Simulation summary

## TaN, (11-20) thin film, ~7 Å thick, outermost Ta replaced by Mo
PBE results
N(E) within ~0.2 eV of E_F: 0.663 states/eV per atom
maximum spin magnetic moment on a single atom: 0.008 Bohr magnetons

## zinc-blende TaC
LDA results
N(E) within ~0.2 eV of E_F: 0.373 states/eV per atom
average Fermi velocity: 6.751 10⁵ m/s

## TaNi2 [I4/mmm]
PBEsol results
N(E) within ~0.2 eV of E_F: 0.453 states/eV per atom
average Fermi velocity: 4.051 10⁵ m/s

## CSi3 [P3m1]
LDA results
N(E) within ~0.2 eV of E_F: 0.211 states/eV per atom
average Fermi velocity: 4.979 10⁵ m/s

## CuSbS2 [Pmn21], (100)-oriented surface, t_film = 7.7 Å
PBEsol results
remark: doubtful
N(E) within ~0.2 eV of E_F: 0.184 states/eV per atom

## In [Cmce], (001)-oriented surface, t_film = 5.1 Å
PBE+D3(BJ) results
remark: doubtful
N(E) within ~0.2 eV of E_F: 0.536 states/eV per atom

## D019 Mg0.25Cd0.75, (0001)-oriented surface, t_film = 7.5 Å
LDA results
N(E) within ~0.2 eV of E_F: 0.465 states/eV per atom

## ordered In0.5Ga0.5Bi [P-4m2], (001)-oriented surface, t_film = 9.5 Å
PBEsol results
remark: doubtful: the k-mesh, or the interpolation on it, may be too coarse
N(E) within ~0.2 eV of E_F: 0.300 states/eV per atom

## auricupride (Cu3Au)
optB86b-vdW results
N(E) within ~0.2 eV of E_F: 0.297 states/eV per atom
average Fermi velocity: 8.634 10⁵ m/s

## rock-salt HfN, (110)-oriented surface, t_film = 8.0 Å
PBE results
N(E) within ~0.2 eV of E_F: 0.616 states/eV per atom

## CoPtSi4 [R-3m], (11-20)-oriented surface, t_film = 7.8 Å
PBE results
N(E) within ~0.2 eV of E_F: 0.423 states/eV per atom

## AuCuSb2, (10-10) thin film, ~11 Å thick, outermost Sb replaced by In
PBE results
remark: doubtful
N(E) within ~0.2 eV of E_F: 0.394 states/eV per atom

## YB6 [Pm-3m], (111)-oriented surface, t_film = 9.3 Å
LDA results
N(E) within ~0.2 eV of E_F: 0.079 states/eV per atom

## ZrTiN [Pmn21], (100)-oriented surface, t_film = 7.9 Å
PBEsol results
N(E) within ~0.2 eV of E_F: 0.815 states/eV per atom

## CsAgF3 [I4/mcm], (100)-oriented surface, t_film = 12.6 Å
PBEsol results
N(E) within ~0.2 eV of E_F: 0.218 states/eV per atom

## RuIrZnSn [P4mm]
PBEsol results
N(E) within ~0.2 eV of E_F: 0.376 states/eV per atom
average Fermi velocity: 5.724 10⁵ m/s
arithmetic mean of the Voigt and Reuss shear moduli: 87.41 GPa
polycrystalline Young's modulus (Hill): 230.7 GPa
c11: 302.8 GPa
c12: 172.2 GPa

## VCrPt4 [C2/m], (100)-oriented surface, t_film = 16.8 Å
PBE results
remark: not the ground state
N(E) within ~0.2 eV of E_F: 0.933 states/eV per atom
spin polarisation near the Fermi level: 19.63 %
maximum spin magnetic moment on a single atom: 2.991 Bohr magnetons

## TiTaSi2 [P-6m2], (11-20)-oriented surface, t_film = 4.4 Å
PBEsol results
N(E) within ~0.2 eV of E_F: 0.911 states/eV per atom

## SnPb2CGe2 [I-4m2], (100)-oriented surface, t_film = 8.3 Å
r2SCAN+SOC results
remark: doubtful
N(E) within ~0.2 eV of E_F: 0.290 states/eV per atom

## L12 Fe3Ga
PBEsol results
N(E) within ~0.2 eV of E_F: 0.528 states/eV per atom
average Fermi velocity: 2.649 10⁵ m/s
spin polarisation near the Fermi level: -5.42 %
maximum spin magnetic moment on a single atom: 2.320 Bohr magnetons
experiment: Fe3Ga (Fm-3m): ordered moment = 1.7 μB (for Fe)

## RuRh [R-3m], (11-20)-oriented surface, t_film = 8.0 Å
PBEsol results
N(E) within ~0.2 eV of E_F: 1.439 states/eV per atom

## ordered Zr0.5Ti0.5Si [P21/m], (010)-oriented surface, t_film = 5.5 Å
PBEsol results
N(E) within ~0.2 eV of E_F: 0.545 states/eV per atom

## Nb2CN [R-3m], (11-20)-oriented surface, t_film = 4.7 Å
PBE results
N(E) within ~0.2 eV of E_F: 0.570 states/eV per atom

## TiCoNi2Al2 [P3m1], (11-20)-oriented surface, t_film = 4.1 Å
PBE results
N(E) within ~0.2 eV of E_F: 0.888 states/eV per atom